Computed values

crystal, symmetry, case, functional, remark, average volume per atom [Å³ per atom], measured
monoclinic Ru₂CuAl₆, C2/m, -, SevenNet-l3i5 (machine-learned potential), doubtful: it relaxed to a cell whose proportions differ from the given one's by over 8%, 14.0, -
cubic KHgCl₃, Pm-3m, -, r2SCAN meta-GGA, -, 29.2, -
cubic methane, I-43m, -, r2SCAN+D3(BJ), doubtful: two programs disagree under rVV10, 9.2, -
Re3Ir, Pm-3m, -1% biaxial strain in the (001) plane, DFT (PBEsol), -, 14.2, -
La2Y2O4I3Br, I4mm, -, optB88-vdW, -, 24.7, -
hexagonal MgPtGa, P-62m, -, r2SCAN meta-GGA, -, 16.8, -
trigonal Bi₃TiAl₂O₉, P-3m1, -, r2SCAN meta-GGA, -, 11.2, -
cubic V₇Ag, Im-3m, -, PET-OMAD-S (machine-learned potential), -, 13.4, -
monoclinic As₂SSe₂, C2/m, at 0.5 GPa, rev-vdW-DF2, -, 22.6, -
cubic potassium niobate, -, at 8 GPa, WC, -, 12.2, KNbO3 (P4mm) at ambient pressure: volume 12.98 Å³/atom (diffraction)
orthorhombic Ti₆MoAl₅, Cmmm, -, WC, -, 15.9, -
tetragonal Sc₂MnFeIr₂Al₂, P-4m2, -, r2SCAN+rVV10, doubtful, 15.1, -